Calculated properties

rMGGAC predicts that PtCo4Al5 in P4/m has a net magnetization of 0.20 μ_B/atom. DFT (PBEsol) gives monoclinic dibarium trisilicate in P2<sub>1</sub> (biaxial ε<sub>∥</sub> = -1.5%, (001) plane) (remark: doubtful: the cell isn't fully relaxed) a volume of 15.2 Å³/atom. In experiments on unstrained Ba2Si3O8 (P21), the volume is 15.67 Å³/atom (diffraction). DFT (PBEsol) gives HfRu2NiGe2 in P-4m2 a calculated E<sub>g</sub> of 0.00 eV. r2SCAN meta-GGA predicts that monoclinic Rh<sub>4</sub>Ti<sub>4</sub>As<sub>3</sub>P in Pm has a formation energy of -1.04 eV/atom. vdW-DF-C09 predicts that Ge3SeTe2 in P3m1 has a formation energy of -0.19 eV/atom. DFT-LDA predicts that orthorhombic C<sub>13</sub>H<sub>6</sub>F<sub>4</sub>O<sub>4</sub>Se in P2<sub>1</sub>2<sub>1</sub>2<sub>1</sub> has a formation energy of -0.53 eV/atom. HISS gives MnFe5CoGe in P2/m (+3% biaxial strain in the (100) plane) (remark: doubtful: the cells may be in different spin or electronic states, so their differences needn't come from the stated change) a D(E) averaged from about 0.4 eV below to about 0.4 eV above E<sub>F</sub> of 0.274 states/eV per atom, a DOS spin polarization near E<sub>F</sub> of -28.66 % and a maximum site-projected spin moment of 3.954 μ_B. SevenNet-0 (machine-learned potential) gives tetragonal FeSc<sub>2</sub>Mg in P4/mmm (+2% biaxial strain parallel to (001), zero out-of-plane strain) (remark: without LO-TO splitting) a maximum zone-center phonon frequency (no LO-TO splitting) of 197 cm^-1. rev-vdW-DF2 gives VCu3 in Pmmn (remark: doubtful: it includes the strain energy of another functional's geometry) a formation energy of 0.16 eV/atom. r2SCAN meta-GGA gives MgIn4Sb4S in R3m (remark: doubtful: the gap is so narrow that the bands may be inverted) a m<sub>e</sub>* of 0.03 m0. PET-MAD-S 1.6 (machine-learned potential) gives ordered AgGaSe0.25S0.25Te1.5 in Pm a volume of 24.2 Å³/atom. HSE06+D3(BJ) gives monoclinic C<sub>8</sub>H<sub>6</sub>Se<sub>2</sub> in P2<sub>1</sub>/c (under 1.5 GPa) a calculated min. direct gap of 3.246 eV.